Task: estimate the MACE-MPA-0 (machine-learned potential) result for GaNi4V4Si3 (P-43m, no. 215).
Answer: lowest ω_opt(Γ) (< 0 if imaginary) 128.1 cm-1

Task: estimate the PET-OMAD-S (machine-learned potential) result for Ga3PSb2 (P3m1, no. 156) (+3% uniaxial strain along [11-20], other dimensions held).
Answer: E_strain 6.539 meV per atom and σ (uniaxial, tension positive) 2.697 GPa

Q: What does GGA-PBE give for Na4SiO4 (P-1, no. 2) (-2% uniaxial strain along [010])?
A: The V/N is 13 Å³/atom.
Measurements on unstrained Na4SiO4 (P-1) find a volume of 12.71 Å³/atom (diffraction).

Q: What does GGA-PBE give for PbSi11 (P3m1, no. 156)?
A: The formation energy from the elements is 0.1 eV per atom.